DFT results

Pt6Mg2B in Fm-3m by r²SCAN => shear modulus 63.6 GPa, elastic modulus 173 GPa, Poisson ratio 0.36, ρ_calc 15.5 g/cm^3, bulk modulus of elasticity 204 GPa, universal anisotropy index A^U 0.00
KCdCl3 in Pnma by r²SCAN+rVV10 => shear modulus 13.1 GPa, elastic modulus 33.9 GPa, Poisson ratio 0.29, ρ_calc 3.42 g/cm^3, bulk modulus of elasticity 27.0 GPa, universal anisotropy index A^U 0.61 [lab value: density = 3.33 g/cm³ (E24)]
Al3CuSr in I4mm by r²SCAN => shear modulus 45.9 GPa, elastic modulus 112 GPa, Poisson ratio 0.22, ρ_calc 3.81 g/cm^3, bulk modulus of elasticity 67.5 GPa, universal anisotropy index A^U 0.47
Sn3La5 in P63/mcm by r²SCAN => shear modulus 26.3 GPa, elastic modulus 66.7 GPa, Poisson ratio 0.27, ρ_calc 6.27 g/cm^3, bulk modulus of elasticity 47.3 GPa, universal anisotropy index A^U 0.10
HfSrSi3O9 in P-6c2 by r²SCAN => shear modulus 54.4 GPa, elastic modulus 141 GPa, Poisson ratio 0.29, ρ_calc 4.31 g/cm^3, bulk modulus of elasticity 112 GPa, universal anisotropy index A^U 0.04
NiMg11Sr in C2/m by r²SCAN => shear modulus 18.6 GPa, elastic modulus 48.2 GPa, Poisson ratio 0.30, ρ_calc 2.29 g/cm^3, bulk modulus of elasticity 39.6 GPa, universal anisotropy index A^U 1.1
HfZrNiP in P21/m by r²SCAN => shear modulus 99.7 GPa, elastic modulus 250 GPa, Poisson ratio 0.25, ρ_calc 9.10 g/cm^3, bulk modulus of elasticity 169 GPa, universal anisotropy index A^U 0.20
Sr3CaSi8 in R32 by r²SCAN => shear modulus 32.6 GPa, elastic modulus 83.8 GPa, Poisson ratio 0.28, ρ_calc 3.20 g/cm^3, bulk modulus of elasticity 64.9 GPa, universal anisotropy index A^U 1.2
Al2GaLa in Ama2 by r²SCAN => shear modulus 43.2 GPa, elastic modulus 107 GPa, Poisson ratio 0.23, ρ_calc 4.92 g/cm^3, bulk modulus of elasticity 65.9 GPa, universal anisotropy index A^U 0.80
Zn6YSr2 in P6/mmm by r²SCAN => shear modulus 18.7 GPa, elastic modulus 49.5 GPa, Poisson ratio 0.33, ρ_calc 5.27 g/cm^3, bulk modulus of elasticity 45.4 GPa, universal anisotropy index A^U 0.48
C4H8CuO6 in P-1 by r²SCAN+rVV10 => shear modulus 9.0 GPa, elastic modulus 23.7 GPa, Poisson ratio 0.31, ρ_calc 2.04 g/cm^3, bulk modulus of elasticity 20.9 GPa, universal anisotropy index A^U 0.90
EuScO3 in Pnma by r²SCAN => shear modulus 84.6 GPa, elastic modulus 218 GPa, Poisson ratio 0.29, ρ_calc 6.44 g/cm^3, bulk modulus of elasticity 170 GPa, universal anisotropy index A^U 0.04
MnGaCr4S8 in F-43m by r²SCAN => shear modulus 39.3 GPa, elastic modulus 102 GPa, Poisson ratio 0.30, ρ_calc 3.84 g/cm^3, bulk modulus of elasticity 84.8 GPa, universal anisotropy index A^U 0.24
Rh2Mg2La in P4/mbm by r²SCAN => shear modulus 22.3 GPa, elastic modulus 61.9 GPa, Poisson ratio 0.39, ρ_calc 6.98 g/cm^3, bulk modulus of elasticity 89.4 GPa, universal anisotropy index A^U 11
RuInF6 in C2/m by r²SCAN+rVV10 => shear modulus 23.3 GPa, elastic modulus 61.2 GPa, Poisson ratio 0.31, ρ_calc 5.24 g/cm^3, bulk modulus of elasticity 40.1 GPa, universal anisotropy index A^U 20
Pd2AgAl3 in P4/mmm by r²SCAN => shear modulus 49.4 GPa, elastic modulus 133 GPa, Poisson ratio 0.35, ρ_calc 7.51 g/cm^3, bulk modulus of elasticity 145 GPa, universal anisotropy index A^U 2.4
Al2ZrHf in P4/mmm by r²SCAN => shear modulus 65.9 GPa, elastic modulus 166 GPa, Poisson ratio 0.26, ρ_calc 7.11 g/cm^3, bulk modulus of elasticity 113 GPa, universal anisotropy index A^U 0.89
AuGeSe in Pca21 by r²SCAN => shear modulus 24.4 GPa, elastic modulus 66.7 GPa, Poisson ratio 0.37, ρ_calc 9.14 g/cm^3, bulk modulus of elasticity 84.1 GPa, universal anisotropy index A^U 0.16
VSr2O4 in P21/c by r²SCAN+U => shear modulus 40.7 GPa, elastic modulus 106 GPa, Poisson ratio 0.30, ρ_calc 4.54 g/cm^3, bulk modulus of elasticity 86.4 GPa, universal anisotropy index A^U 0.39 [lab value: VSr2O4 (I4/mmm): bulk modulus = 135 GPa (powder, Vinet fit)]
MoHf3Ca3N8 in R-3m by r²SCAN => shear modulus 126 GPa, elastic modulus 304 GPa, Poisson ratio 0.20, ρ_calc 7.20 g/cm^3, bulk modulus of elasticity 169 GPa, universal anisotropy index A^U 0.24
Zn2SiS4 in I-42m by r²SCAN => shear modulus 28.9 GPa, elastic modulus 73.0 GPa, Poisson ratio 0.26, ρ_calc 3.29 g/cm^3, bulk modulus of elasticity 50.4 GPa, universal anisotropy index A^U 1.2
Pt2LaB in P6222 by r²SCAN => shear modulus 35.0 GPa, elastic modulus 96.8 GPa, Poisson ratio 0.38, ρ_calc 12.6 g/cm^3, bulk modulus of elasticity 135 GPa, universal anisotropy index A^U 0.07
C14H20N2NaO2P in Cc by r²SCAN+rVV10 => shear modulus 4.2 GPa, elastic modulus 11.1 GPa, Poisson ratio 0.32, ρ_calc 1.32 g/cm^3, bulk modulus of elasticity 10.2 GPa, universal anisotropy index A^U 0.70
PdTi2Zr in P4/mmm by r²SCAN => shear modulus 55.3 GPa, elastic modulus 145 GPa, Poisson ratio 0.31, ρ_calc 6.88 g/cm^3, bulk modulus of elasticity 125 GPa, universal anisotropy index A^U 0.63
SnIn2CuBa in I4mm by r²SCAN => shear modulus 26.2 GPa, elastic modulus 66.7 GPa, Poisson ratio 0.28, ρ_calc 6.88 g/cm^3, bulk modulus of elasticity 49.6 GPa, universal anisotropy index A^U 0.62
BaSiF6 in Fm-3m by r²SCAN => shear modulus 16.5 GPa, elastic modulus 44.5 GPa, Poisson ratio 0.35, ρ_calc 2.95 g/cm^3, bulk modulus of elasticity 48.3 GPa, universal anisotropy index A^U 11 [lab value: BaSiF6 (R-3m): density = 4.29 g/cm³ (294 K)]
Pd9Ti2Y in P4/mmm by r²SCAN => shear modulus 81.4 GPa, elastic modulus 211 GPa, Poisson ratio 0.30, ρ_calc 10.2 g/cm^3, bulk modulus of elasticity 173 GPa, universal anisotropy index A^U 0.27
Mo2Ta6Hf in C2/m by r²SCAN => shear modulus 73.6 GPa, elastic modulus 197 GPa, Poisson ratio 0.33, ρ_calc 15.1 g/cm^3, bulk modulus of elasticity 197 GPa, universal anisotropy index A^U 0.18
AlCuIrNi in F-43m by r²SCAN => shear modulus 71.7 GPa, elastic modulus 194 GPa, Poisson ratio 0.35, ρ_calc 11.5 g/cm^3, bulk modulus of elasticity 217 GPa, universal anisotropy index A^U 3.2
RuGaFeO6 in P-31c by r²SCAN+U => shear modulus 90.0 GPa, elastic modulus 234 GPa, Poisson ratio 0.30, ρ_calc 5.82 g/cm^3, bulk modulus of elasticity 188 GPa, universal anisotropy index A^U 0.12
GaMg2AgTe4 in I-42m by r²SCAN+rVV10 => shear modulus 14.5 GPa, elastic modulus 39.1 GPa, Poisson ratio 0.35, ρ_calc 4.81 g/cm^3, bulk modulus of elasticity 43.0 GPa, universal anisotropy index A^U 0.86
Ga4V3 in P4/nmm by r²SCAN => shear modulus 85.4 GPa, elastic modulus 205 GPa, Poisson ratio 0.20, ρ_calc 6.89 g/cm^3, bulk modulus of elasticity 114 GPa, universal anisotropy index A^U 0.33